DFT results

crystal; symmetry; system; method; remark; result; measured
WMoCo₂Al₄; Pmm2, orthorhombic; (001) in-plane biaxial strain of +1%; PET-OMat-S (machine-learned potential); not the ground state; V/N 14.0 A^3/atom; -
WTaS₃Se; P3m1, trigonal; -; DFT-r2SCAN; -; N(E) within ~0.2 eV of E_F 0.390 states/eV per atom; -
TaN; P6₃/mmc, hexagonal; -; AM05; -; V/N 10.6 A^3/atom; volume = 9.89 Å³/atom (diffraction)
VNCl; Cmmm, orthorhombic; at p = 6 GPa; PET-OMat-S (machine-learned potential); -; V/N 13.1 A^3/atom; -
TiSSe; -; 2D form; DFT-PBEsol; without LO-TO splitting; highest Γ-point phonon frequency 371 cm^-1; -
GdScO₃; P3m1, trigonal; -; SevenNet-0 (machine-learned potential); without LO-TO splitting; highest Γ-point phonon frequency 559 cm^-1; GdScO3 (Pnma): highest zone-centre phonon = 669 cm⁻¹ (single crystal, polarized Raman scattering at room temperature)
MgCdTe2; P-4m2; -; HSE06@PBE; -; calculated E_gap 2.10 eV; -
Pb₂ZrTiO₆; P4mm, tetragonal; -; DFT-PBE; -; V/N 14.3 A^3/atom; -
CaIr₂; Fd3̄m, cubic; with the lattice vectors of SrIr₂; DFT-r2SCAN; without LO-TO splitting; highest Γ-point phonon frequency 218 cm^-1; -
h-BN; P6₃/mmc, hexagonal; (0001) in-plane biaxial strain of +1%, no out-of-plane cell relaxation; optB88-vdW; -; "E(ε) − E(0) 5.919 meV per atom; average of the two in-plane principal stresses (tension taken as positive) 10.05 GPa"; -
Ge₂Sc₂Te₅; P3̄m1, trigonal; (0001) in-plane biaxial strain of +1.2%; rVV10; without LO-TO splitting; highest Γ-point phonon frequency 220 cm^-1; -
Ni3Si; Pm-3m; at 5 GPa; revPBE; -; V/N 10.7 A^3/atom; -
Sr3HfTiO7; I4mm; -; DFT (LDA); doubtful: it includes the strain energy of another functional's geometry; formation enthalpy -3.58 eV/atom; -
Sr2Mn2O5; P4/mmm; no spin; DFT-PBEsol; -; "N(E) within ~0.2 eV of E_F 0.840 states/eV per atom; energy relative to the FM-initialized state 872.7 meV per Mn atom"; -
SrAlSn; P6̄m2, hexagonal; with the lattice vectors of SrAlGe; PET-OMat-S (machine-learned potential); -; wavenumber of the lowest-lying optical phonon at the Brillouin zone centre (negative if imaginary) -62.84 cm^-1; -
TiGeSi₄N₈; F4̄3m, cubic; -; GFN1-xTB (tight binding); -; "Hill-averaged shear modulus G_H 131.5 GPa; Hill Young's modulus E_H 322.9 GPa; elastic constant C11 348.8 GPa; elastic constant C12 122.5 GPa; elastic constant C44 145.4 GPa"; -